First-principles data

Within r²SCAN, Pr5Sn3 (P63/mcm, no. 193) (remark: 4f moments left out; the magnetic order is undecided) is found to have a net magnetization of 0.09 Bohr magnetons per atom. Within r2SCAN+rVV10, Hg2ZnS3 (Cmc21, no. 36) is found to have a net magnetization of 0.00 Bohr magnetons per atom. Within r2SCAN+U, åkermanite-type Ba2CoGe2O7 is found to have a net magnetization of 0.00 Bohr magnetons per atom. Experiment gives it a saturation moment per atom of 0.275 μB (in a saturating field, in the basal plane, 4 K, magnetization). ZnCoFe4O8 (F-43m, no. 216) was studied in r2SCAN+U, where its net magnetization equals 1.21 Bohr magnetons per atom. When Co0.5Zn0.5Fe2O4 (alloy, Fd-3m) is measured, the saturation moment per atom is 0.8286 μB (nanostructure, 4 K, VSM to 10 T).